DFT results

Within HSE06@PBE, Cd3SeTe2 (100) (No. 44) (9.0 Å slab) is found to have a calculated energy gap of 2.16 eV.
Within HSE06@PBE, Al3Ga3PN5 (P1) is found to have a calculated energy gap of 2.77 eV.
TaWN2 (11-20) (No. 156) (9.1 Å slab) was studied in PBEsol, where its calculated energy gap equals 0.00 eV.
Within HSEsol, KI (110) (No. 221) (9.2 Å slab) is found to have a calculated energy gap of 3.89 eV. Experiment gives bulk KI (B1 (NaCl-type), Fm-3m) a band gap of 6.2 eV.
Lu4S5O (100) (No. 5) (19.6 Å slab) was studied in PBEsol, where its calculated energy gap equals 2.35 eV.
A nanosheet of TlGeF3 (No. 11) (thickness of 2 layers) was studied in rev-vdW-DF2, where its calculated energy gap equals 3.49 eV.
A nanosheet of beta-ZrNCl (1L) was studied in optB88-vdW, where its calculated energy gap equals 1.92 eV. Experiment gives bulk ZrNCl (R-3m) a band gap of 3.0 eV.
InGa2PAs2 (No. 156) was studied in PBE0, where its calculated energy gap equals 1.18 eV.
Within rev-vdW-DF2, a nanosheet of Sn2SSe (No. 26) (thickness of 3 layers) is found to have a calculated energy gap of 0.78 eV.
Cd4S3Se (010) (No. 8) (10.6 Å slab) was studied in PBE, where its calculated energy gap equals 1.60 eV.
Sc2BiO4Br (101) (No. 123) (7.2 Å slab) was studied in PBE, where its calculated energy gap equals 2.84 eV.
Nb2VC3 (No. 71) was studied in WC, where its calculated energy gap equals 0.00 eV.
Within PBEsol, the (001) surface of TaNSe (P21/c) (8.4 Å film) is found to have a calculated energy gap of 0.00 eV.
Within PBEsol, a (100) film of RuO2 (about 11 Å thick, with S for the outermost O) is found to have a calculated energy gap of 0.00 eV.
Within LDA, a (110) film of Cr2Al (about 8 Å thick, with Si for the outermost Al) is found to have a calculated energy gap of 0.00 eV.
The (001) surface of InTe (Fm-3m) (18.9 Å film) was studied in PW91, where its calculated energy gap equals 0.00 eV. Experiment gives bulk InTe (I4/mcm) a band gap of 0.22 eV (polycrystal, optical absorption).